Task: estimate the DFT (r2SCAN) result for CaZn3O4 in Amm2, orthorhombic.
Answer: lattice parameter a 3.382 Å, unit-cell parameter b 7.854 Å and cell parameter along the c axis 8.256 Å

Task: estimate the DFT (PBEsol) result for N substituting for O in anatase-type ZrO2 in I41/amd (1 in 20).
Answer: lattice parameter a 4.013 Å, cell parameter along the c axis 10.66 Å, average nearest-neighbor distance at the 3-coordinate dopant site 2.153 Å and per-atom volume change ΔV/V0 0.567 %

Task: estimate the DFT (r2SCAN) result for KBa4Sb3O in I4/mcm.
Answer: lattice parameter a 8.905 Å and cell parameter along the c axis 16.68 Å
When KBa4Sb3O (I4/mcm) is measured, a = 8.824, c = 16.594 Å.

Task: estimate the DFT (PBEsol) result for substitutional P on the S site in tetragonal PtS (under -0.75% of biaxial strain in the (001) plane, 1 in 16).
Answer: lattice parameter a 3.449 Å, cell parameter along the c axis 6.133 Å, average nearest-neighbor distance at the 4-coordinate dopant site 2.289 Å and per-atom volume change ΔV/V0 0.431 %

Task: estimate the DFT (r2SCAN) result for substitutional B on the C site in V2CN in P4/mmm, tetragonal (12.5% B).
Answer: lattice parameter a 2.918 Å, cell parameter along the c axis 4.143 Å, average nearest-neighbor distance at the 6-coordinate dopant site 2.104 Å and per-atom volume change ΔV/V0 0.472 %

Task: estimate the DFT (LDA) result for GaAl5N6 in Cm.
Answer: lattice parameter a 11.34 Å, unit-cell parameter b 3.105 Å and cell parameter along the c axis 7.335 Å

Task: estimate the DFT (PBEsol) result for substitutional Ni on the Ti site in tetragonal SrTiO3 in I4/mcm, tetragonal (1 in 8).
Answer: lattice parameter a 5.471 Å, cell parameter along the c axis 7.772 Å, average nearest-neighbor distance at the 6-coordinate dopant site 1.897 Å and per-atom volume change ΔV/V0 -1.466 %

Q: What does DFT (PBEsol) give for substitutional Li on the Cd site (site 4 of 6) in Cd6S5Te in P3m1, trigonal (4.17% Li)?
A: The lattice parameter a is 4.162 Å, the cell parameter along the c axis is 20.60 Å, the average nearest-neighbor distance at the 4-coordinate dopant site is 2.451 Å and the per-atom volume change ΔV/V0 is -1.004 %.

Task: estimate the DFT (PBEsol) result for Ni5Pd3Si2Ge6 in Pm, monoclinic (remark: doubtful: the k-mesh, or the interpolation on it, may be too coarse).
Answer: lattice parameter a 5.403 Å and unit-cell parameter b 3.471 Å

Q: What does DFT (PBEsol) give for ZnSnTe3 in R3m, rhombohedral?
A: The lattice parameter a is 4.179 Å, the cell parameter along the c axis is 26.86 Å, the mass density is 6.950 g/cm³, the ⟨dNN⟩ is 2.853 Å and the minimum distance between any two atoms is 2.695 Å.

Task: estimate the PBE+D3(BJ) result for substitutional Ti on the Zr site in ZrBr3 in P6_3/mcm, hexagonal (25% Ti).
Answer: lattice parameter a 6.680 Å, cell parameter along the c axis 6.137 Å, average nearest-neighbor distance at the 6-coordinate dopant site 2.618 Å and per-atom volume change ΔV/V0 -1.346 %

Q: What does DFT (PBE) give for Ga2AlAs3 in Imm2, orthorhombic?
A: The lattice parameter a is 4.076 Å, the unit-cell parameter b is 12.21 Å, the cell parameter along the c axis is 5.750 Å, the mass density is 4.539 g/cm³, the ⟨dNN⟩ is 2.488 Å and the minimum distance between any two atoms is 2.483 Å.

Task: estimate the DFT (r2SCAN) result for substitutional Si on the As site (site 1 of 2) in In5P3As2 in Cm, monoclinic (25% Si).
Answer: lattice parameter a 14.04 Å, unit-cell parameter b 4.176 Å, cell parameter along the c axis 10.42 Å, average nearest-neighbor distance at the 4-coordinate dopant site 2.584 Å and per-atom volume change ΔV/V0 -0.305 %

Q: What does DFT (PBEsol) give for substitutional N on the O site (site 3 of 4) in MgZn3O4 in Pm, monoclinic (25% N)?
A: The lattice parameter a is 5.256 Å, the unit-cell parameter b is 3.179 Å, the cell parameter along the c axis is 5.680 Å, the average nearest-neighbor distance at the 4-coordinate dopant site is 1.979 Å and the per-atom volume change ΔV/V0 is 0.051 %.

Q: What does DFT (PBEsol) give for substitutional Bi on the Se site in Zn4S3Se in Pmm2, orthorhombic (1 in 4)?
A: The lattice parameter a is 3.802 Å, the unit-cell parameter b is 7.766 Å, the cell parameter along the c axis is 5.521 Å, the average nearest-neighbor distance at the 4-coordinate dopant site is 2.607 Å and the per-atom volume change ΔV/V0 is 2.085 %.

Q: What does DFT (PBE) give for MgCdTe2 in R3m?
A: The lattice parameter a is 4.636 Å, the cell parameter along the c axis is 22.63 Å, the mass density is 4.635 g/cm³, the ⟨dNN⟩ is 2.827 Å and the minimum distance between any two atoms is 2.818 Å.

Task: estimate the DFT (PBEsol) result for Na3AlP2 in Ibam.
Answer: lattice parameter a 6.741 Å, unit-cell parameter b 13.19 Å, cell parameter along the c axis 6.006 Å, mass density 1.963 g/cm³, ⟨dNN⟩ 2.632 Å and minimum distance between any two atoms 2.417 Å
Experiment gives it a = 6.773, b = 13.194, c = 6.077 Å (diffraction, on the paper's own axes) and a density of 1.94 g/cm³ (orthorhombic, calculated from X-ray cell).

Task: estimate the DFT (PBEsol) result for TiW2 in Fmmm, orthorhombic.
Answer: lattice parameter a 3.138 Å, unit-cell parameter b 4.489 Å, cell parameter along the c axis 13.34 Å, mass density 14.69 g/cm³, ⟨dNN⟩ 2.711 Å and minimum distance between any two atoms 2.701 Å

Task: estimate the DFT (PBEsol) result for VZn3 in Pm-3m, cubic.
Answer: lattice parameter a 3.765 Å
Experiment gives it a = 3.848 Å (diffraction).

Q: What does DFT (PBEsol) give for substitutional W on the Cr site (site 2 of 2) in MoCr3B4 in Amm2, orthorhombic (16.7% W)?
A: The lattice parameter a is 5.942 Å, the unit-cell parameter b is 3.001 Å, the cell parameter along the c axis is 8.064 Å, the average nearest-neighbor distance at the 7-coordinate dopant site is 2.277 Å and the per-atom volume change ΔV/V0 is 3.249 %.

Task: estimate the DFT (r2SCAN) result for chalcopyrite CdSiAs2.
Answer: lattice parameter a 5.926 Å and cell parameter along the c axis 10.93 Å
Experimentally, it has a = 5.884, c = 10.882 Å (chalcopyrite, 298 K).

Q: What does DFT (PBE) give for substitutional O on the N site (site 1 of 6) in ZnAl6SiN8 in Pm, monoclinic (1 in 16)?
A: The lattice parameter a is 5.065 Å, the unit-cell parameter b is 6.313 Å, the cell parameter along the c axis is 5.388 Å, the average nearest-neighbor distance at the 4-coordinate dopant site is 2.004 Å and the per-atom volume change ΔV/V0 is 1.156 %.

Task: estimate the DFT (PBE) result for CsSrCl3 in Cmcm, orthorhombic.
Answer: lattice parameter a 4.392 Å, unit-cell parameter b 14.89 Å, cell parameter along the c axis 10.90 Å, mass density 3.046 g/cm³, ⟨dNN⟩ 3.024 Å and average bond length from Cs to its 8 closest atoms 3.620 Å

Q: What does DFT (PBEsol) give for Ga6AsSb5 in Cm?
A: The lattice parameter a is 14.16 Å, the unit-cell parameter b is 4.270 Å and the cell parameter along the c axis is 12.08 Å.